Computed values

We ran r2SCAN meta-GGA on AuCu3-type YIn3 (under biaxial strain of -4.5% in the (001) plane) and found that its volume is 23.3 Å³ per atom. When unstrained YIn3 (Pm-3m) is measured, the volume is 24.33 Å³/atom (diffraction).
When δ-titanium hydride (at 6 GPa) is calculated with PET-OMAD-S (machine-learned potential) (remark: without LO-TO splitting), the highest zone-center phonon frequency is 1386 cm⁻¹.
When LaSi2Ge2 (P-3m1) is calculated with DFT (PBEsol), the lowest optical phonon at the zone centre (negative if imaginary) is 93.77 cm⁻¹, the resistivity from phonons at 300 K (in the basal plane) is 29.32 μΩ cm, the resistivity from phonons at 300 K (along c) is 41.19 μΩ cm, the electron-phonon coupling constant λ is 0.865 and the electrons' mean free path at 300 K is 3.913 nm.
When Ge5 Si1 (P3m1) is calculated with PBE0, the calculated smallest direct gap is 1.730 eV.